Ta2ZnGa2Al3 [P-4m2] by DFT-r2SCAN → density ρ 8.71 g/cm^3, cohesive energy 4.49 eV per atom, Fermi-level density of states 0.23 per eV per atom
NiTiO3 [R3c] by r²SCAN+rVV10 → highest magnetic moment on any atom 1.59 μ_B, saturation magnetization 0.00 T, lowest energy among non-FM spin configurations, referenced to FM -14 meV per magnetic atom; vs lab value: NiTiO3 (trigonal, R-3): ordered moment = 2.2 μB (for Ni, 4.2 K); NiTiO3 (R-3): saturation moment per atom = 0.446 μB (in a saturating field, 1.5 K, pulsed-field magnetisation)